First-principles data

compound	space group	system	measured	functional	remark	result
GaAlN2	P3m1	interstitial H, in the growth that favours it most	-	r²SCAN with HSE06 band edges	-	formation energy (E_F = E_g/2) 2.18 eV
TaBO4	I41/amd	(101) surface, ending in BO over O	-	r2SCAN	-	surface formation energy 1.01 J/m²
orthorhombic SiS2	Ibam	(010) surface, ending in S over Si	-	r²SCAN+rVV10	-	calculated surface bandgap E_g 3.09 eV
zircon-type ZrSiO4	-	pair made of fluorine incorporated on the oxygen sublattice and a vacant oxygen site	-	HSE06	-	total magnetic moment in charge state +3 0 Bohr magnetons; total magnetic moment in charge state +1 0 Bohr magnetons; total magnetic moment in charge state -1 0 Bohr magnetons; total magnetic moment in charge state -2 1 Bohr magnetons
gadolinium oxyorthosilicate	#15	-	Gd2SiO5 (P21/c): band gap 5.95 eV	r2SCAN	-	calculated direct band gap 4.90 eV
Hf3MoC4	R-3m	(01-12) surface, ending in half a plane of C over half a plane of Hf, half a plane of C and HfMo	-	r2SCAN	-	E_vac − E_F 4.36 eV
Mo3Al2C (100)	#213	top layer Mo, then Al	-	r2SCAN	-	scalar surface stress ½ Tr f (positive if tensile) 1.9 N/m
SrWxCr1−xO4 (x = 0.5)	#88	configurationally random alloy	-	HSE06	-	calculated band gap E_g 4.12 eV
LaAu2 (0001)	#191	top layer a half layer of Au, then La	-	r2SCAN	-	outward shift δz of outer Au atoms with respect to mid-slab -0.28 angstrom
Be2GeSiP4	I-4	Ge vacancy	-	r²SCAN with HSE06 band edges	further charges may be stable	ZPL energy for hole capture by the 0 charge state 0.82 eV; structural relaxation energy after a defect of charge 0 captures a hole 0.32 eV; mean energy of the phonons coupled to hole capture by a centre of charge 0 33 meV; lower bound on the electron–phonon coupling strength (Huang–Rhys S) for hole capture at defect charge 0 9.6; classical NMP hole-capture barrier (initial charge state 0) 0.20 eV; luminescence band maximum for radiative capture of a hole by the defect with charge 0 0.50 eV
betaI-lithium cobalt silicate (100)	-	top layer LiCoO2, then SiO	-	r²SCAN+U	-	magnetic moment within the atomic spheres of the uppermost Co atoms 2.42 Bohr magnetons
Dy3GaS6	Cmc21	(110) surface, ending in S over Dy, S and S	-	r2SCAN	-	surface formation energy 0.65 J/m²
Mg2Cd2Te3Se	#5	vacant selenium site	-	r²SCAN+rVV10 with HSE06 band edges	-	(0/2+) CTL above the VBM 0.98 eV; (0/2+) CTL below the CBM 1.34 eV; (−/0) CTL above the VBM 2.28 eV; (−/0) CTL below the CBM 0.04 eV
Tm4O4(BO3)Cl	#14	fluorine incorporated on the oxygen sublattice, site 4e, (x, y, z) = (0.08, 0.62, 0.59), μ limit with the lowest defect E_form	-	r²SCAN with HSE06 band edges	-	formation energy (E_F = E_g/2) -0.20 eV
ordered MgTe0.5S0.5	#156	fluorine incorporated on the sulfur sublattice	-	r²SCAN+rVV10 with HSE06 band edges	-	(0/+) CTL above the VBM 1.98 eV; (0/+) CTL below the CBM 0.42 eV; (−/0) CTL above the VBM 2.05 eV; (−/0) CTL below the CBM 0.35 eV
ordered MgTe0.5Se0.5 (30-1)	#8	top layer Mg, then Mg2Te2Se2, from the bulk band edges	-	HSE06	-	ionization potential 6.28 eV